formula  space group  case  theory  remark  result  experimental value
ZnSnSbAs  Cc  -  r2SCANh  -  volume per atom 28.1 Å3/atom  -
Ga3CuNd3  C2/m  (100) face  DFT (r2SCAN)  -  specific surface energy 1.03 J m-2  -
monoclinic Sn<sub>3</sub>PbO<sub>5</sub>  P2<sub>1</sub>  -  DFT (r2SCAN)  -  heat of formation -1.15 eV/atom  -
rock-salt HfN  -  (1 0 0) surface  the study of adsorption in HSE06+D4 (starting from r2SCAN's structures)  -  H adsorption energy (HSE06+D4) -0.71 eV  -
trigonal Nb<sub>2</sub>CH<sub>2</sub>  P-3m1  -  DFT (r2SCAN)  -  elongation of the equilibrium morphology 1; equilibrium morphology flatness 1.52; percentage area of the main crystallographic form in the equilibrium habit 68 %; Wulff-shape surface energy Σγ_hkl A<sub>hkl</sub>/ΣA_hkl 1.35 J m-2; energy of formation for a particle 5 nanometres in size -0.365 eV/atom; Wulff shape sphericity Ψ 0.82  -
rhombohedral CrGaTe<sub>3</sub>  R-3  -  r2SCAN+rVV10  -  heat of formation -0.33 eV/atom  -
MoCoB  Pnma  -  r2SCAN+rVV10  -  volume per atom 10.0 Å3/atom  volume = 10.26 Å³/atom (diffraction)
rhombohedral CrTiC<sub>2</sub>  R-3m  (10-14) surface  learned potential, on a structure that it relaxed and DFT didn't  -  CO adsorption energy E<sub>ads</sub> by machine-learned force field (MLFF-optimised geometry, not re-optimised with DFT) -0.95 eV  -
calcite-type TiBO<sub>3</sub>  -  -  r2SCAN+rVV10  -  density 3.80 g/cm³; E<sub>compound</sub> − E<sub>competing</sub> phases 31 meV per atom; E<sub>coh</sub> 6.86 eV/atom  -
orthorhombic SnAg<sub>2</sub>TeS<sub>2</sub>  Cmc2<sub>1</sub>  -  HSE06+D3  -  heat of formation -0.22 eV/atom  -
W3TeO12  P1  -  DFT (r2SCAN)  -  bulk modulus 64 GPa  -
tetragonal BiZr<sub>2</sub>Sc  I-4  -  r2SCAN+rVV10  -  shear modulus 41 GPa; Young modulus 106 GPa  -
trigonal Co<sub>3</sub>Mn<sub>2</sub>Ge  P-3m1  -  DFT (r2SCAN)  -  total magnetic moment per atom 1.50 Bohr magnetons per atom  -
orthorhombic SnZnSrSe<sub>4</sub>  Ama2  (1 1 0) surface  r2SCAN+rVV10  -  specific surface energy 0.40 J m-2  -
cubic SrF<sub>2</sub>  Fm-3m  (1 1 1) surface  DFT (r2SCAN)  -  E<sub>vac</sub> − E<sub>VBM</sub> 8.11 eV  SrF2 (Fm-3m): ionisation energy = 10.96 eV (printed as work function, Fermi energy plus half the gap)
Nb3S4  P63/m  neutral S vacancy, S-rich  DFT (r2SCAN)  -  formation enthalpy 3.55 eV  -
rhombohedral CoFe<sub>2</sub>Lu  R-3m  (10-14) surface  DFT (r2SCAN)  -  WF 3.40 eV  -
tetragonal TaZr<sub>5</sub>Si<sub>4</sub>  P4/m  (2 1 1) surface  r2SCAN+rVV10  -  WF 3.91 eV  -
PrCrGe3  P63/mmc  (10-10) surface  DFT (r2SCAN)  perhaps lowered by a distortion  specific surface energy 0.97 J m-2  -
Na2PbO2  P-1  -  G0W0@r2SCAN (with r2SCAN's spin-orbit coupling added)  -  theoretical G0W0+SOC direct band gap 3.45 eV; smallest vertical gap minus band gap by single-shot GW including spin-orbit effects 0.18 eV  -
tetragonal SnIn<sub>2</sub>ZnAs<sub>4</sub>  I-42m  Ga on the Sn site  a hydrogen-like model (on r2SCAN+rVV10's band mass)  a hydrogen-like estimate  DD-RSH-CAM acceptor ionisation energy of the defect, measured from the valence band edge 0.02 eV; DD-RSH-CAM depth of the defect's deepest level from the nearer band edge 0.02 eV  -
orthorhombic ZnMg<sub>2</sub>O<sub>3</sub>  Immm  -  r2SCAN, averaged at 300 K, over all directions  -  average hole effective mass 2.07 m₀  -
tetragonal Mo<sub>4</sub>Ti<sub>3</sub>Cu<sub>24</sub>AgSe<sub>32</sub>  I-42m  -  DFT (r2SCAN)  -  shear modulus 23 GPa; Young modulus 58 GPa  -
triclinic Ca<sub>11</sub>CdO<sub>12</sub>F<sub>12</sub>  P1  -  DFT (r2SCAN)  -  total magnetic moment per atom 0.00 Bohr magnetons per atom  -